Simulation summary

Compound	Space group	Case	Functional	Remark	Result	experiment
CaAs2O6	C2/m	-	PBEsol	doubtful	mean distance to the nearest neighbour 1.748 Å; lattice constant a 10.91 Å; lattice constant c 6.494 Å; β of the conventional cell 103.0 °	-
alpha-PbO2-type germanium dioxide	Pbcn	under biaxial strain of +1.5% in the (001) plane	HSE06	-	calculated smallest direct gap 3.800 eV	unstrained GeO2 (rutile, P42/mnm): band gap = 4.68 eV
AgInGe2O6	R3	-	SevenNet-0 (machine-learned potential)	-	formation energy -1.24 eV/atom	-
Ti4SnGeAs2Te4	I-42m	at 3 GPa	BEEF-vdW	-	density of states within about 0.4 eV of the Fermi level 0.582 states/eV per atom	-
Na2K3RbAs2	P3m1	[11-20] axis strained uniaxially by -3%	vdW-DF-cx	-	energy relative to the unstrained cell 2.840 meV/atom; uniaxial stress, positive in tension -0.942 GPa	-
WTi2	Cmcm	-	r2SCAN	-	density 9.397 g/cm³; mean distance to the nearest neighbour 2.609 Å; lattice constant a 7.836 Å; lattice constant b 5.347 Å; lattice constant c 4.716 Å; mean distance from the W site to its 12 nearest neighbours 2.879 Å	-
NaCd2InSeS3	Cm	-	HSE06	-	energy of mixing from NaCd2InS4 and NaCd2InSe4 in the I-42m structure 2.257 meV/atom	-
InSc	P4/mmm	-	r2SCAN	-	density 5.950 g/cm³; mean distance to the nearest neighbour 3.131 Å; lattice constant a 3.222 Å; lattice constant c 4.296 Å; mean distance from the Sc site to its 12 nearest neighbours 3.161 Å	-
SnSb2O6	C2/c	-	HSE06	-	electron effective mass 0.45 m_e	-
InBa2	I4/mcm	-	LDA	-	calculated band gap 0.00 eV	-
AlIn4P4As	Imm2	under biaxial strain of -1.5% in the (010) plane	r2SCAN	without LO-TO splitting	highest zone-center phonon 408 cm-1	-
Ga2ZnPt2	P-3m1	-	HSE06	-	bulk modulus 149 GPa	-
Ga2Al2P3As	Fmm2	-	PBEsol	-	highest zone-centre vibration of the computed cell 431.9 cm⁻¹	-
Cu2AgFrSe2	C2/m	-	r2SCAN+D3(BJ)-ATM	-	formation energy -0.47 eV/atom	-
Zn2HgTe3	Imm2	-	r2SCAN	-	electron effective mass 0.07 m_e	-
SnMn	P6/mmm	-	PET-OMat-S (machine-learned potential)	-	lowest optical phonon at the zone centre (negative if imaginary) 113.8 cm⁻¹	-
ordered Mg0.75Hg0.25S	P-43m	[001] axis strained uniaxially by -2.25%	PBEsol on HSE06 bands with spin–orbit coupling	-	electron mobility at 300 K (mean over directions) 194.2 cm²/(V s); electron mobility at 300 K (along the stress) 190.9 cm²/(V s); electron mobility at 300 K (across the stress, on average) 195.8 cm²/(V s)	-
Sc2CuAgSe4	Cm	at 3 GPa	r2SCAN	doubtful	static dielectric constant 17.6	-
In4Hg4Sr3Ba	Pm	-	PBEsol	-	density of states within about 0.4 eV of the Fermi level 0.493 states/eV per atom; shear modulus (Hill average) 22.91 GPa; Young's modulus (Hill average) 57.98 GPa; Poisson's ratio (Hill average) 0.266; longitudinal speed of sound in a polycrystal 2.984 km/s; transverse speed of sound in a polycrystal 1.686 km/s	-
Pd2RuCoSi2	P-4m2	-	r2SCAN+rVV10	-	density of states within about 0.4 eV of the Fermi level 0.550 states/eV per atom; spin polarisation near the Fermi level -51.07 %; largest spin moment on one atom 1.608 μB	-
InScNa2Cl6	R3	in the unit cell of Na2ScInBr6	AK13	-	mean electronic relative permittivity 2.496; long-wavelength refractive index (mean over directions) 1.580; birefringence (extraordinary less ordinary index) -0.027	-
CuIrMg4	I422	pressure: 10 GPa	PBEsol	-	lowest optical phonon at the zone centre (negative if imaginary) 130.6 cm⁻¹	-
diplatinum silicide	I4/mmm	-	HSE06	-	volume 15.3 Å³/atom	volume = 15.49 Å³/atom (diffraction)
Ti4MoWC4	Pm	-	SevenNet-l3i5 (machine-learned potential)	-	shear modulus (Hill average) 96.97 GPa; Young's modulus (Hill average) 253.2 GPa; highest zone-centre vibration of the computed cell 619.6 cm⁻¹; energy of mixing from Ti2WC2 and Ti2MoC2 in the R3m structure -1.100 meV/atom; Poisson's ratio (Hill average) 0.305; longitudinal speed of sound in a polycrystal 6.937 km/s	-